DFT results

compound, symmetry, theory, volume [Å³ per atom], experiment
tin sulfide SnS₂, "Fd3̄m, cubic", DFT-LDA, 22.3, -
cesium thallium lead bromide Cs₃TlPb₄Br₁₂, "Pm, monoclinic", DFT (PBE), 39.3, -
zinc-blende ZnS, "F4̄3m, cubic", MACE-MPA-0+D3(BJ) (machine-learned potential), 19.5, volume = 20.51 Å³/atom (diffraction)
antifluorite Li2S, Fm-3m, rSCAN, 15.5, volume = 15.62 Å³/atom (diffraction)
aluminum indium gallium nitride AlIn₂GaN₄, "P4̄2m, tetragonal", GFN1-xTB (tight binding), 14.7, -
HfTi₂GeO₈, "Pm, monoclinic", SevenNet-0 (machine-learned potential), 17.7, -
γ-Bi₂Sn₂O₇, -, SevenNet-l3i5+D3(BJ) (machine-learned potential), 13.9, -
magnesium lead oxide Mg₂PbO₄, "Fd3̄m, cubic", SevenNet-l3i5 (machine-learned potential), 12.5, -
zinc oxide ZnO, "P4₂/mnm, tetragonal", MACE-MPA-0 (machine-learned potential), 13.0, "ZnO (P63mc): volume = 11.90 Å³/atom (293 K, diffraction)"
tantalum niobium molybdenum selenide TaNbMo₂Se₈, "Pmm2, orthorhombic", rev-vdW-DF2, 21.3, -
Sr2ZrTiO6, I4/m, PET-MAD-S 1.6+D3(BJ) (machine-learned potential), 12.8, -
PdSn₄ intermetallic, "Ccce, orthorhombic", revPBE, 25.9, volume = 23.55 Å³/atom (diffraction)
Nb₂MoWS₄Se₄, "Pm, monoclinic", rev-vdW-DF2, 20.1, -
ZrTi₂N₂O, "I4mm, tetragonal", r2SCAN meta-GGA, 10.6, -
PtNi5, C2/m, MEAM (force field), 11.7, -
defect chalcopyrite ZnGa₂Te₄, -, rSCAN, 30.6, -